a (11-20)-oriented AgPdPt2Mg4 surface (R-3m) (11.2 Å thick film) was studied in HSE06, where its density of states within about 0.2 eV of the Fermi level equals 0.306 states/eV per atom.

Within LDA, a (110)-oriented Rh2TaHf3 surface (P4/mmm) (9.2 Å thick film) is found to have a density of states within about 0.2 eV of the Fermi level of 0.809 states/eV per atom.

Within r2SCAN+D3(BJ)-ATM+SOC, the (11-20) surface of SrMgPt2Si2 (P-3m1) (8.5 Å film) (remark: doubtful) is found to have a density of states within about 0.2 eV of the Fermi level of 0.239 states/eV per atom.

a (100)-oriented Ni6PdPt2 surface (P42/mnm) (7.7 Å thick film) was studied in r2SCAN, where its density of states within about 0.2 eV of the Fermi level equals 0.858 states/eV per atom, its spin polarisation near the Fermi level equals -69.29 % and its largest spin moment on one atom equals 1.075 μB.

Within HSE06, a (100)-oriented CoV7 surface (I4/mmm) (4.1 Å thick film) is found to have a density of states within about 0.2 eV of the Fermi level of 1.028 states/eV per atom.

a (001)-oriented NiRh8 surface (I4/mmm) (7.5 Å thick film) was studied in HISS, where its density of states within about 0.2 eV of the Fermi level equals 1.032 states/eV per atom.

Within PBEsol, a (11-20)-oriented AgNi2Co3 surface (P-6m2) (6.4 Å thick film) is found to have a density of states within about 0.2 eV of the Fermi level of 1.160 states/eV per atom, a spin polarisation near the Fermi level of -77.05 % and a largest spin moment on one atom of 1.932 μB.

Ag4RuY5 (P4/mmm) was studied in r2SCAN, where its density of states within about 0.2 eV of the Fermi level equals 0.602 states/eV per atom.

A (11-20)-cut slab of PtBa2 (~9 Å thick, outermost Pt replaced by Cu) was studied in r2SCAN (remark: doubtful), where its density of states within about 0.2 eV of the Fermi level equals 0.917 states/eV per atom.

Within LDA, the (010) surface of SnGe3 (Pmm2) (13.7 Å film, hydrogen-capped) is found to have a density of states within about 0.2 eV of the Fermi level of 0.028 states/eV per atom.

Within MS-B86bl, TmFe2Si2 (I4/mmm) is found to have a density of states within about 0.2 eV of the Fermi level of 1.442 states/eV per atom, a spin polarisation near the Fermi level of -74.70 % and a largest spin moment on one atom of 1.564 μB.

a (100)-oriented GaZn2CaSi surface (I-4m2) (8.0 Å thick film) was studied in r2SCAN+SOC (remark: doubtful), where its density of states within about 0.2 eV of the Fermi level equals 0.278 states/eV per atom.

Within PBEsol, the (100) surface of VCoPtPd (I-4m2) (3.7 Å film) (remark: doubtful) is found to have a density of states within about 0.2 eV of the Fermi level of 1.345 states/eV per atom, a largest spin moment on one atom of 1.239 μB and a spin polarisation near the Fermi level of 33.31 %.

Within PBEsol, Pt2MnTa (I4/mmm) is found to have a density of states within about 0.2 eV of the Fermi level of 0.570 states/eV per atom, a mean Fermi velocity of 4.803 10⁵ m/s, a spin polarisation near the Fermi level of -20.26 %, a shear modulus (Hill average) of 124.9 GPa, a Young's modulus (Hill average) of 321.3 GPa and an elastic constant C11 of 336.1 GPa.

a (001)-oriented IrHf2 surface (I4/mmm) (10.4 Å thick film) was studied in LDA, where its density of states within about 0.2 eV of the Fermi level equals 0.901 states/eV per atom.

Y3Al (Pm-3m) was studied in SCAN+rVV10, where its density of states within about 0.2 eV of the Fermi level equals 1.180 states/eV per atom and its mean Fermi velocity equals 3.106 10⁵ m/s.

Within vdW-DF-C09, a (100)-oriented InAuPd4 surface (C2/m) (16.8 Å thick film) (remark: doubtful) is found to have a density of states within about 0.2 eV of the Fermi level of 0.488 states/eV per atom.

The (110) surface of MnFe2Ga (Fm-3m) (7.9 Å film) was studied in LDA (remark: not the ground state), where its density of states within about 0.2 eV of the Fermi level equals 1.361 states/eV per atom, its spin polarisation near the Fermi level equals 11.99 % and its largest spin moment on one atom equals 2.055 μB.

Within HISS, a (100)-oriented SnGe7C2 surface (I-4m2) (3.7 Å thick film) (remark: doubtful) is found to have a density of states within about 0.2 eV of the Fermi level of 0.198 states/eV per atom.

ZrHfB4 (P6/mmm) was studied in PBEsol, where its density of states within about 0.2 eV of the Fermi level equals 0.108 states/eV per atom, its shear modulus (Hill average) equals 248.5 GPa, its Young's modulus (Hill average) equals 563.3 GPa, its elastic constant C11 equals 602.9 GPa, its elastic constant C12 equals 64.87 GPa and its elastic constant C13 equals 127.7 GPa. Measurements on ZrHfB4 (alloy, P6/mmm) find a Young's modulus of 528.2 GPa (98% dense, micro-indentation).

a (100)-oriented Pt2HfScSr surface (I-4m2) (9.1 Å thick film) was studied in mBEEF, where its density of states within about 0.2 eV of the Fermi level equals 1.094 states/eV per atom.

The (111) face of K2IrBr6 (potassium hexabromoiridate(IV)) (Fm-3m) (17.6 Å thick film) was studied in r2SCAN+SOC, where its density of states within about 0.2 eV of the Fermi level equals 0.529 states/eV per atom.

WVSi4 (P4/mmm) was studied in HSE06, where its density of states within about 0.2 eV of the Fermi level equals 0.204 states/eV per atom.

Within vdW-DF-cx+SOC, the (100) surface of CsCo2S2 (I4/mmm) (3.7 Å film) is found to have a density of states within about 0.2 eV of the Fermi level of 0.926 states/eV per atom, a largest spin moment on one atom of 0.406 μB and a largest orbital moment on one atom, in size of 0.056 μB.

Within r2SCAN, Cu5Rh (C2/m) is found to have a density of states within about 0.2 eV of the Fermi level of 0.453 states/eV per atom.

Within WC, the (001) surface of MgEr2 (I4/mmm) (6.6 Å film) is found to have a density of states within about 0.2 eV of the Fermi level of 12.47 states/eV per atom, a spin polarisation near the Fermi level of -94.07 % and a largest spin moment on one atom of 2.286 μB.

Within HISS, a (110)-oriented Ni7Pt3 surface (Pmm2) (6.3 Å thick film) (remark: doubtful: the cells may be in different spin or electronic states, so their differences needn't come from the stated change) is found to have a density of states within about 0.2 eV of the Fermi level of 0.227 states/eV per atom, a spin polarisation near the Fermi level of 2.06 % and a largest spin moment on one atom of 1.506 μB.

Y4PdAg2Ga (R-3m) was studied in optB88-vdW, where its density of states within about 0.2 eV of the Fermi level equals 0.706 states/eV per atom.

Within LDA, a (100) film of BaPdSn3 (about 10 Å thick, with Au for the outermost Pd) (remark: doubtful) is found to have a density of states within about 0.2 eV of the Fermi level of 0.358 states/eV per atom.

Within HSE06, a (11-20)-oriented AlCu2PtSc4 surface (R-3m) (9.2 Å thick film) is found to have a density of states within about 0.2 eV of the Fermi level of 0.549 states/eV per atom.

AgFeY3 (P21/m) was studied in r2SCAN, where its density of states within about 0.2 eV of the Fermi level equals 1.021 states/eV per atom.

Within HSE06, the (11-20) surface of Sc3GeS2 (P-3m1) (5.6 Å film) is found to have a density of states within about 0.2 eV of the Fermi level of 0.392 states/eV per atom.